Simulation summary

Crystal & Symmetry & System & Method & Remark & Highest optical phonon frequency at Γ [cm-1] & lab value \\
\hline
rhombohedral CrAgSeTe & R3m, No. 160 & - & SevenNet-0 (machine-learned potential) & without LO-TO splitting & 210 & - \\
rhombohedral ordered Si$_{0.5}$Ge$_{0.5}$ & R$\bar{3}$m, No. 166 & under uniaxial strain of +2% in the [11$\bar{2}$0] direction & Tersoff (force field) & without LO-TO splitting & 501 & Si0.5Ge0.5 (diamond-type random alloy, Fd-3m): highest zone-centre phonon 490 cm⁻¹ (film, 300 K, Raman scattering) \\
CdI$_2$ & - & 2D sheet & PBEsol & without LO-TO splitting & 146 & - \\
AuBiAsBr & R3m & - & SevenNet-0+D3(BJ) (machine-learned potential) & without LO-TO splitting & 262 & - \\
monoclinic Sc$_2$AsN & Cm, No. 8 & - & PET-OMAD-S (machine-learned potential) & without LO-TO splitting & 584 & - \\
cubic Co$_2$CuS$_4$ & Fd$\bar{3}$m, No. 227 & under 5 GPa pressure & CHGNet 0.3.0 (machine-learned potential) & without LO-TO splitting & 423 & - \\
trigonal Ge$_5$Si & P3m1, No. 156 & under 0.5 GPa pressure & PBE & without LO-TO splitting & 381 & - \\
trigonal In$_6$PAs$_5$ & P3m1, No. 156 & - & LDA & without LO-TO splitting & 317 & - \\
tetragonal Bi$_2$Ru$_2$Ba & I4/mmm, No. 139 & - & revPBE & without LO-TO splitting & 188 & - \\
trigonal BeMgO$_2$ & P3m1, No. 156 & under uniaxial strain of +0.5% in the [1$\bar{1}$00] direction & PBEsol & without LO-TO splitting & 842 & - \\
BeS2 & Cccm & - & PBEsol & without LO-TO splitting & 767 & - \\
hexagonal NiLa$_2$P$_2$Se & P$\bar{6}$m2, No. 187 & - & MACE-MPA-0 (machine-learned potential) & without LO-TO splitting & 425 & - \\